Q: What does HSE06 give for monoclinic Ga₂PAs (Pm)?
A: The calculated widest DOS gap near the Fermi level EF is 1.877 eV and the calculated energy gap between occupied and unoccupied states is 1.877 eV.
In the lab, Ga2PAs (alloy, F-43m) shows a band gap of 2.0 eV (300 K).

Q: What does rVV10 give for a sheet of RaGa2Br6 (R3) (1 layer)?
A: The average electron effective mass is 0.96 mₑ.

Q: What does r2SCAN+D3(BJ) give for a neutral Ga_P center (site 2 of 2) in monoclinic Ga₂NP (Cm) (32-atom supercell, referenced to the pure elements) (remark: doubtful: it includes the strain energy of another functional's geometry)?
A: The energy of formation is 2.47 eV.

Q: What does BEEF-vdW give for the (1 0 0) face of tetragonal silver tin antimonide (AgSn₅Sb₄) (I4/mmm) (12.0 Å thick film)?
A: The calculated energy band gap is 0.00 eV.

Q: What does PBEsol give for a neutral Hᵢ center in rhombohedral GaB₄P₅ (R3m) (periodic cell with 30 atoms) (remark: doubtful: it relaxed to a cell whose proportions differ from the given one's by over 8%)?
A: The mean density of states in a window of roughly ±0.4 eV centred on EF is 0.100 states/eV per atom.

Q: What does PBEsol give for triclinic V₂Mo₁₃ intermetallic (P-1)?
A: The mean density of states in a window of roughly ±0.4 eV centred on EF is 0.570 states/eV per atom, the VRH shear modulus G is 117.1 GPa, the Young's modulus E in the Hill approximation is 306.9 GPa, the Voigt-Reuss-Hill Poisson ratio ν_VRH is 0.311, the longitudinal wave velocity of the polycrystalline aggregate is 6.543 km s⁻¹ and the transverse acoustic velocity vT in polycrystalline form is 3.428 km s⁻¹.

Task: estimate the PBEsol result for rhombohedral hafnium tantalum niobium carbide (HfTa₂NbC₄) (R3m).
Answer: cell volume per atom 11.2 Å3/atom

Task: estimate the PBEsol result for the (1 0 0) face of monoclinic Ca₃Pd₂Au₇ intermetallic (C2/m) (9.0 Å thick film).
Answer: E_vac − EF 4.01 eV

Task: estimate the r²SCAN result for Zn substituting for Ni in CoNi2Sn4 (R-3m) (1 in 8).
Answer: substitution energy 0.63 eV

Task: estimate the HSE06 result for P substituting for S (site 5 of 5) in Cd8S5Te3 (Cm) (1 in 10) (remark: doubtful: it includes the strain energy of another functional's geometry).
Answer: substitution energy 2.26 eV

Q: What does rev-vdW-DF2 give for Y substituting for La (next to 4 Pd and 8 Si) in La2PdSi3 (Fmmm) (1 in 8)?
A: The mean density of states in a window of roughly ±0.4 eV centred on EF is 0.435 states/eV per atom.

Task: estimate the r²SCAN result for a Cd_Sb center in rhombohedral manganese palladium tin antimonide (Mn₂Pd₄SnSb) (R-3m) (1-in-4 replacement).
Answer: substitution energy -0.14 eV

Task: estimate the HSE06 result for hexagonal Mg₃RhPd₂Ga₃ intermetallic (P-62m).
Answer: mean density of states in a window of roughly ±0.4 eV centred on EF 0.334 states/eV per atom

Q: What does SevenNet-0 (machine-learned potential) give for a neutral Au_Sc center (next to 8 Au) in orthorhombic Sc₄PtAu₃ intermetallic (Pmmm) (32-atom supercell, referenced to the pure elements)?
A: The energy of formation is 0.17 eV.

Task: estimate the mBEEF result for a Cr_Ca center in fluorite CaF₂ (1-in-8 replacement).
Answer: cell spin magnetic moment 4 Bohr magnetons and highest spin moment of any atom 3.799 Bohr magnetons

Task: estimate the HSE06 result for a neutral In_Ti center (site 4 of 4) in orthorhombic Ti₆InBi intermetallic (Amm2) (periodic cell with 32 atoms).
Answer: mean density of states in a window of roughly ±0.4 eV centred on EF 0.759 states/eV per atom

Q: What does r2SCAN+D3(BJ) give for InGaSe2 (P3m1)?
A: The a is 3.881 Å, the lattice parameter c is 16.52 Å, the density is 5.277 g/cm3, the nearest-neighbor distance averaged over all atoms is 2.555 Å and the average interlayer distance d is 8.262 Å.

Task: estimate the PBEsol result for Ba5SrSO5 (Cm).
Answer: average electron effective mass 0.56 mₑ

Task: estimate the r2SCAN-L result for a neutral V_S center (next to 3 Mo) in monoclinic Mo₃NbS₃Se₅ (Cm) (24-atom supercell, referenced to the pure elements) (remark: doubtful: it includes the strain energy of another functional's geometry).
Answer: energy of formation 3.25 eV

Q: What does r2SCAN+D3(BJ)-ATM give for an Ag_Sr center in orthorhombic strontium zirconium oxide (SrZrO₃) (Pnma) (1-in-8 replacement)?
A: The cell spin magnetic moment is 1 Bohr magnetons and the highest spin moment of any atom is 0.342 Bohr magnetons.

Q: What does HSE06 give for Zn substituting for Mn in Na3Mn2SbO6 (C2/m) (1 in 6)?
A: The calculated widest DOS gap near the Fermi level EF is 2.675 eV, the calculated energy gap between occupied and unoccupied states is 2.675 eV, the cell spin magnetic moment is 5 Bohr magnetons and the highest spin moment of any atom is 4.440 Bohr magnetons.

Task: estimate the r²SCAN result for a neutral V_Cu center in hexagonal BaPt₃Cu₂ intermetallic (P6/mmm) (periodic cell with 36 atoms).
Answer: mean outward relaxation of the nearest neighbours around the defect 0.008 Å and maximum atomic displacement in the host lattice 0.146 Å

Q: What does r2SCAN+D3(BJ)-ATM give for a neutral V_Na center (site 1 of 2) in monoclinic potassium sodium gold oxide (K₂Na₃AuO₄) (C2/m) (periodic cell with 30 atoms)?
A: The calculated widest DOS gap near the Fermi level EF is 2.220 eV and the calculated energy gap between occupied and unoccupied states is 0.000 eV.

Task: estimate the r2SCAN+D4 result for an isolated sheet of monoclinic BiSbTe₃ (P2₁/m) (2-layer slab).
Answer: IP 5.05 eV

Q: What does HSE06 give for a neutral V_Ga center (next to 3 P and 1 Sb) in orthorhombic Ga₄InP₄Sb (Imm2) (periodic cell with 30 atoms)?
A: The calculated widest DOS gap near the Fermi level EF is 0.584 eV and the calculated energy gap between occupied and unoccupied states is 0.000 eV.

Q: What does PBEsol give for orthorhombic HfZr₅FeNi intermetallic (Fmm2)?
A: The magnetization M is 0.04 μ_B/atom.

Q: What does BEEF-vdW give for the (0 1 0) face of orthorhombic cadmium zinc oxide (CdZnO₂) (Cmc2₁) (12.6 Å thick film)?
A: The IP is 5.57 eV.

Q: What does PBEsol give for an Ag_Au center (6-fold site) in orthorhombic gold indium tin antimonide (Au₇InSn₂Sb₂) (Fmmm) (1-in-14 replacement)?
A: The mean density of states in a window of roughly ±0.4 eV centred on EF is 0.441 states/eV per atom.

Task: estimate the PBEsol result for a (100) surface slab of VRh₈ intermetallic (roughly 8 Å in thickness, corresponding to a {110} face of the cubic parent).
Answer: a 3.764 Å, b lattice parameter 8.003 Å, nearest-neighbor distance averaged over all atoms 2.561 Å and thickness t measured between outermost atomic centres 6.522 Å

Task: estimate the r2SCAN+SOC result for the (0001) face of hexagonal calcium indium nitride (Ca₃InN₃) (P6₃/m) (5.0 Å thick film).
Answer: IP 4.08 eV

Q: What does r²SCAN give for a neutral Ru_La center (3-fold site) in monoclinic CaLa₂Ru intermetallic (C2/m) (periodic cell with 24 atoms)?
A: The mean density of states in a window of roughly ±0.4 eV centred on EF is 0.818 states/eV per atom.

Q: What does PBEsol give for trigonal Zn₂Ba₂O₂SeTe (P3m1)?
A: The cell volume per atom is 23.7 Å3/atom.